Relaxed structures from a DFT study of Cr on Mo's site in MoSe2 (P63/mmc)

They can include metastable forms and reference structures, such as a clean host or a free molecule. Learned potentials proposed many of the starting structures, and made any amorphous part.

A periodic cell (CrMo17Se36, charge -2, net moment 2 μB), relaxed in HSE06:
54
Lattice="9.916 0 0 4.958 8.5875 0 0 0 13.0926" pbc="T T T"
Se 4.962 0.938 1.595
Se 6.605 3.821 1.644
Se 4.958 6.675 1.646
Se 8.275 6.688 1.612
Se 11.55 6.692 1.6
Se 1.662 0.947 1.652
Se 8.334 0.999 1.718
Se 3.285 3.806 1.651
Se 9.909 3.828 1.653
Mo 3.35 1.876 3.27
Mo 6.529 1.9 3.269
Cr 10.027 1.973 3.27
Mo 4.941 4.763 3.269
Mo 8.231 4.825 3.269
Mo 11.555 4.825 3.269
Mo 6.643 7.581 3.27
Mo 9.915 7.636 3.27
Mo 13.174 7.57 3.27
Se 8.335 0.998 4.821
Se 1.663 0.947 4.888
Se 4.962 0.938 4.944
Se 3.285 3.807 4.888
Se 6.606 3.821 4.894
Se 9.909 3.826 4.885
Se 4.957 6.674 4.895
Se 8.276 6.687 4.927
Se 11.551 6.692 4.939
Se 3.304 1.907 8.177
Se 6.61 1.907 8.176
Se 9.915 1.909 8.175
Se 4.955 4.769 8.176
Se 8.261 4.769 8.177
Se 11.566 4.769 8.176
Se 6.607 7.632 8.178
Se 9.915 7.635 8.178
Se 13.221 7.636 8.175
Mo 1.654 0.957 9.815
Mo 4.961 0.958 9.817
Mo 8.267 0.958 9.816
Mo 3.307 3.819 9.816
Mo 6.612 3.819 9.816
Mo 9.918 3.819 9.817
Mo 4.958 6.681 9.816
Mo 8.264 6.681 9.816
Mo 11.572 6.682 9.815
Se 3.303 1.907 11.456
Se 6.612 1.907 11.457
Se 9.915 1.907 11.457
Se 4.955 4.769 11.456
Se 8.261 4.769 11.455
Se 11.567 4.77 11.456
Se 6.607 7.633 11.454
Se 9.916 7.632 11.454
Se 13.22 7.634 11.456

A periodic cell (CrMo17Se36), relaxed in DD-RSH-CAM:
54
Lattice="9.916 0 0 4.958 8.5875 0 0 0 13.0926" pbc="T T T"
Se 4.957 0.953 1.623
Se 3.305 3.817 1.618
Se 6.615 3.815 1.617
Se 4.958 6.683 1.615
Se 8.266 6.681 1.617
Se 11.566 6.678 1.62
Se 1.597 0.981 1.676
Se 8.322 0.986 1.681
Se 9.913 3.758 1.676
Mo 3.301 1.912 3.258
Mo 6.6 1.913 3.26
Cr 9.915 1.906 3.262
Mo 4.958 4.769 3.257
Mo 8.254 4.771 3.26
Mo 11.572 4.765 3.259
Mo 6.607 7.621 3.259
Mo 9.912 7.629 3.258
Mo 13.221 7.616 3.259
Se 1.6 0.979 4.843
Se 8.317 0.982 4.842
Se 9.914 3.761 4.844
Se 4.955 0.953 4.894
Se 3.308 3.817 4.897
Se 6.612 3.816 4.901
Se 4.959 6.679 4.9
Se 8.266 6.681 4.901
Se 11.567 6.678 4.897
Se 3.305 1.908 8.167
Se 6.611 1.908 8.167
Se 9.916 1.908 8.168
Se 4.958 4.77 8.17
Se 8.264 4.771 8.167
Se 11.569 4.77 8.167
Se 6.611 7.633 8.168
Se 9.917 7.634 8.169
Se 13.222 7.633 8.168
Mo 1.657 0.958 9.804
Mo 4.962 0.958 9.805
Mo 8.268 0.958 9.804
Mo 3.309 3.819 9.805
Mo 6.616 3.819 9.805
Mo 9.92 3.82 9.804
Mo 4.962 6.684 9.805
Mo 8.268 6.683 9.805
Mo 11.574 6.682 9.805
Se 3.305 1.907 11.442
Se 6.612 1.906 11.441
Se 9.917 1.908 11.44
Se 4.958 4.77 11.44
Se 8.265 4.769 11.441
Se 11.568 4.769 11.441
Se 6.611 7.634 11.442
Se 9.917 7.633 11.441
Se 13.222 7.634 11.442

A periodic cell (CrMo17Se36), relaxed in DD-RSH-CAM:
54
Lattice="9.916 0 0 4.958 8.5875 0 0 0 13.0926" pbc="T T T"
Se 1.646 0.946 1.64
Se 4.96 0.944 1.611
Se 8.279 0.961 1.646
Se 3.295 3.811 1.631
Se 6.613 3.816 1.627
Se 9.908 3.821 1.637
Se 4.958 6.679 1.627
Se 8.275 6.687 1.602
Se 11.56 6.687 1.61
Mo 3.329 1.889 3.259
Mo 6.579 1.899 3.259
Cr 9.922 1.913 3.259
Mo 4.952 4.764 3.259
Mo 8.249 4.809 3.259
Mo 11.566 4.801 3.259
Mo 6.637 7.598 3.259
Mo 9.915 7.631 3.259
Mo 13.198 7.605 3.259
Se 1.648 0.945 4.879
Se 4.96 0.944 4.906
Se 8.279 0.96 4.872
Se 3.296 3.81 4.887
Se 6.614 3.814 4.89
Se 9.908 3.819 4.88
Se 4.958 6.678 4.891
Se 8.276 6.686 4.916
Se 11.561 6.686 4.908
Se 3.305 1.907 8.168
Se 6.612 1.907 8.168
Se 9.916 1.908 8.169
Se 4.958 4.77 8.169
Se 8.264 4.77 8.168
Se 11.569 4.77 8.168
Se 6.611 7.633 8.168
Se 9.917 7.633 8.17
Se 13.222 7.633 8.168
Mo 1.657 0.957 9.805
Mo 4.963 0.959 9.805
Mo 8.268 0.958 9.805
Mo 3.309 3.819 9.805
Mo 6.615 3.819 9.805
Mo 9.92 3.82 9.805
Mo 4.962 6.683 9.805
Mo 8.267 6.682 9.805
Mo 11.574 6.682 9.805
Se 3.305 1.907 11.442
Se 6.612 1.907 11.442
Se 9.917 1.907 11.441
Se 4.958 4.77 11.441
Se 8.264 4.769 11.441
Se 11.569 4.77 11.442
Se 6.611 7.633 11.441
Se 9.917 7.633 11.44
Se 13.222 7.633 11.442

A periodic cell (CrMo17Se36, charge -1, net moment 1 μB), relaxed in DD-RSH-CAM:
54
Lattice="9.916 0 0 4.958 8.5875 0 0 0 13.0926" pbc="T T T"
Se 1.633 0.939 1.645
Se 4.959 0.946 1.61
Se 3.282 3.802 1.641
Se 6.625 3.807 1.635
Se 9.914 3.868 1.626
Se 4.957 6.653 1.623
Se 8.27 6.697 1.595
Se 11.552 6.699 1.589
Se 8.312 0.954 1.672
Mo 3.329 1.875 3.259
Mo 6.579 1.889 3.259
Cr 9.948 1.986 3.259
Mo 4.953 4.75 3.259
Mo 8.257 4.836 3.259
Mo 11.551 4.836 3.259
Mo 6.622 7.553 3.259
Mo 9.911 7.636 3.259
Mo 13.195 7.556 3.258
Se 8.312 0.952 4.845
Se 1.635 0.938 4.873
Se 4.96 0.945 4.908
Se 3.281 3.801 4.876
Se 6.625 3.806 4.882
Se 9.914 3.868 4.892
Se 4.957 6.653 4.895
Se 8.271 6.697 4.923
Se 11.553 6.699 4.928
Se 3.304 1.906 8.165
Se 6.612 1.906 8.165
Se 9.916 1.907 8.166
Se 4.958 4.767 8.166
Se 8.263 4.769 8.167
Se 11.568 4.769 8.166
Se 6.609 7.632 8.167
Se 9.916 7.633 8.168
Se 13.223 7.633 8.166
Mo 1.656 0.956 9.805
Mo 4.962 0.958 9.805
Mo 8.268 0.957 9.805
Mo 3.308 3.817 9.805
Mo 6.614 3.817 9.805
Mo 9.919 3.819 9.805
Mo 4.961 6.679 9.805
Mo 8.266 6.681 9.805
Mo 11.574 6.681 9.804
Se 3.304 1.906 11.444
Se 6.612 1.905 11.444
Se 9.916 1.906 11.443
Se 4.958 4.767 11.443
Se 8.263 4.768 11.442
Se 11.569 4.769 11.443
Se 6.609 7.632 11.442
Se 9.918 7.632 11.441
Se 13.223 7.632 11.443

A periodic cell (CrMo17Se36, charge -2, net moment 2 μB), relaxed in DD-RSH-CAM:
54
Lattice="9.916 0 0 4.958 8.5875 0 0 0 13.0926" pbc="T T T"
Se 4.97 0.932 1.574
Se 9.916 3.879 1.625
Se 4.964 6.649 1.633
Se 8.268 6.712 1.615
Se 11.56 6.706 1.601
Se 1.619 0.977 1.682
Se 8.288 0.952 1.675
Se 3.288 3.798 1.659
Se 6.636 3.799 1.657
Mo 3.4 1.85 3.27
Mo 6.55 1.857 3.269
Cr 9.879 2.01 3.268
Mo 4.963 4.748 3.27
Mo 8.268 4.845 3.269
Mo 11.565 4.855 3.27
Mo 6.613 7.572 3.271
Mo 13.205 7.558 3.27
Mo 9.914 7.657 3.27
Se 8.287 0.95 4.865
Se 1.62 0.977 4.859
Se 3.288 3.798 4.88
Se 6.637 3.799 4.881
Se 9.916 3.878 4.913
Se 4.964 6.649 4.908
Se 8.269 6.71 4.925
Se 11.561 6.706 4.939
Se 4.969 0.931 4.966
Se 3.305 1.906 8.174
Se 6.614 1.906 8.175
Se 9.917 1.909 8.176
Se 4.959 4.767 8.174
Se 8.264 4.769 8.176
Se 11.57 4.769 8.176
Se 6.61 7.633 8.175
Se 9.917 7.633 8.178
Se 13.224 7.634 8.175
Mo 1.657 0.956 9.815
Mo 4.962 0.958 9.816
Mo 8.27 0.957 9.816
Mo 3.311 3.817 9.816
Mo 6.615 3.817 9.816
Mo 9.92 3.82 9.817
Mo 4.962 6.679 9.816
Mo 8.266 6.682 9.816
Mo 11.575 6.681 9.815
Se 3.304 1.906 11.458
Se 6.614 1.906 11.457
Se 9.918 1.907 11.458
Se 4.959 4.767 11.458
Se 8.263 4.769 11.456
Se 11.571 4.769 11.456
Se 6.61 7.633 11.456
Se 9.918 7.631 11.454
Se 13.224 7.632 11.456

A periodic cell (CrMo17Se36, charge -2, net moment 4 μB), relaxed in DD-RSH-CAM:
54
Lattice="9.916 0 0 4.958 8.5875 0 0 0 13.0926" pbc="T T T"
Se 4.969 0.936 1.592
Se 3.295 3.813 1.65
Se 6.599 3.827 1.637
Se 9.905 3.848 1.624
Se 8.318 6.66 1.573
Se 11.529 6.671 1.572
Se 1.66 0.939 1.675
Se 8.282 0.966 1.69
Se 4.965 6.732 1.686
Mo 3.381 1.881 3.269
Mo 6.529 1.907 3.269
Cr 9.945 2.005 3.271
Mo 4.95 4.77 3.269
Mo 8.228 4.825 3.269
Mo 11.567 4.834 3.27
Mo 6.774 7.565 3.269
Mo 9.92 7.616 3.27
Mo 13.076 7.571 3.27
Se 1.661 0.939 4.864
Se 4.967 0.935 4.947
Se 8.282 0.965 4.851
Se 3.295 3.813 4.889
Se 6.599 3.827 4.9
Se 9.904 3.846 4.914
Se 4.965 6.731 4.854
Se 8.318 6.659 4.966
Se 11.529 6.67 4.968
Se 3.305 1.907 8.175
Se 6.612 1.907 8.175
Se 9.916 1.907 8.175
Se 4.957 4.771 8.174
Se 8.263 4.767 8.178
Se 11.569 4.768 8.177
Se 6.609 7.632 8.175
Se 9.917 7.634 8.179
Se 13.222 7.635 8.174
Mo 1.656 0.956 9.815
Mo 4.961 0.959 9.817
Mo 8.268 0.957 9.816
Mo 3.309 3.818 9.816
Mo 6.612 3.818 9.816
Mo 9.919 3.818 9.817
Mo 4.96 6.681 9.816
Mo 8.265 6.681 9.816
Mo 11.574 6.681 9.816
Se 3.303 1.906 11.458
Se 6.613 1.907 11.458
Se 9.917 1.905 11.457
Se 4.957 4.771 11.459
Se 8.261 4.767 11.455
Se 11.569 4.768 11.456
Se 6.609 7.632 11.456
Se 9.917 7.632 11.454
Se 13.223 7.633 11.457

A periodic cell (CrMo17Se36, charge -2, net moment 2 μB), relaxed in DD-RSH-CAM:
54
Lattice="9.916 0 0 4.958 8.5875 0 0 0 13.0926" pbc="T T T"
Se 1.678 0.94 1.641
Se 4.963 0.934 1.589
Se 6.609 3.818 1.647
Se 9.912 3.845 1.643
Se 4.957 6.681 1.649
Se 8.278 6.69 1.598
Se 11.547 6.696 1.592
Se 8.313 0.986 1.699
Se 3.283 3.806 1.656
Mo 3.364 1.865 3.27
Mo 6.525 1.887 3.269
Cr 10.009 1.961 3.27
Mo 4.944 4.764 3.269
Mo 8.234 4.843 3.269
Mo 11.554 4.842 3.269
Mo 6.66 7.575 3.27
Mo 9.914 7.634 3.27
Mo 13.158 7.572 3.27
Se 8.314 0.984 4.841
Se 1.679 0.94 4.899
Se 3.283 3.807 4.883
Se 6.61 3.818 4.89
Se 9.911 3.843 4.895
Se 4.957 6.68 4.892
Se 8.279 6.689 4.941
Se 11.548 6.695 4.947
Se 4.963 0.933 4.95
Se 3.304 1.907 8.176
Se 6.611 1.908 8.176
Se 9.915 1.909 8.175
Se 4.955 4.77 8.174
Se 8.261 4.768 8.177
Se 11.567 4.769 8.175
Se 6.607 7.632 8.177
Se 9.915 7.635 8.178
Se 13.221 7.636 8.174
Mo 1.655 0.957 9.815
Mo 4.961 0.958 9.817
Mo 8.268 0.958 9.816
Mo 3.307 3.819 9.816
Mo 6.611 3.819 9.816
Mo 9.918 3.82 9.817
Mo 4.959 6.681 9.816
Mo 8.264 6.681 9.816
Mo 11.572 6.683 9.815
Se 3.303 1.907 11.457
Se 6.613 1.907 11.458
Se 9.916 1.907 11.458
Se 4.956 4.769 11.458
Se 8.26 4.768 11.456
Se 11.567 4.77 11.457
Se 6.607 7.633 11.455
Se 9.916 7.632 11.455
Se 13.221 7.634 11.456
